First-principles data

Formula	Symmetry	System	Method	Remark	Result	experimental value
SrRuO3 (SRO)	Imma, no. 74	-	r2SCAN meta-GGA	-	computed band gap 0.00 eV	SrRuO3 (Pnma): band gap 0 eV (a metal, no gap)
wurtzite gallium arsenide	-	-	r2SCAN meta-GGA	doubtful: it includes the strain energy of another functional's geometry	energy of formation -0.45 eV/atom	GaAs (F-43m): formation enthalpy -71 kJ/mol, or -0.368 eV/atom (298 K)
ScGa2In3N6	Cm	-	RPBE	-	computed smallest direct gap 1.040 eV	-
In4AlGaS6	-	2D sheet, lattice parameters set to In4AlGaSe6 values	HSE06@PBE	doubtful	electron affinity 4.51 eV	-